Simulation summary

Compound & Symmetry & System & Theory & Result & experimental value \\
\hline
rhombohedral Li$_{7}$O$_{6}$Ta & R3 & uniaxial strain ε = -0.75% along [1-100] & PBEsol & hole mass (harmonic mean over directions) 1.143 m_e; energy relative to the unstrained cell 0.280 meV/atom; uniaxial stress, positive in tension -0.970 GPa & - \\
TiSn2PtS8 & P2/m & -2.25% uniaxial strain along [100] & optB88-vdW & computed band gap 0.00 eV & - \\
tetragonal PtRuTiW & P4mm & - & PBE & resistivity times mean free path, ρλ (in the basal plane) 9.080 10⁻¹⁶ Ω m²; resistivity times mean free path, ρλ (along c) 20.51 10⁻¹⁶ Ω m² & - \\
rhombohedral KO$_{3}$RbSn$_{2}$ & R-3m & -1% (0001) biaxial strain & PBE & volume 23.5 Å³ per atom & - \\
monoclinic Cl$_{6}$GeK$_{2}$Sn & Pm & -1.5% (100) biaxial strain & r²SCAN & lattice constant a 5.744 Å; lattice constant b 6.871 Å; lattice constant c 7.726 Å; density 2.723 g/cm³; mean distance to the nearest neighbour 2.573 Å; shortest distance from Cl to its first shell of neighbours 2.314 Å & - \\
orthorhombic KNbO$_{3}$ & Amm2 & Amm2 starting geometry & MACE-MPA-0 (machine-learned potential) & volume 13.7 Å³ per atom & volume 12.94 Å³/atom (diffraction) \\
TaAs2 & C2/m & -0.8% biaxial strain in the (010) plane & PET-OMAD-S+D3(BJ) (machine-learned potential) & volume 16.9 Å³ per atom & - \\
Ta6WC7 & C2/m & - & r²SCAN & volume 11.0 Å³ per atom & - \\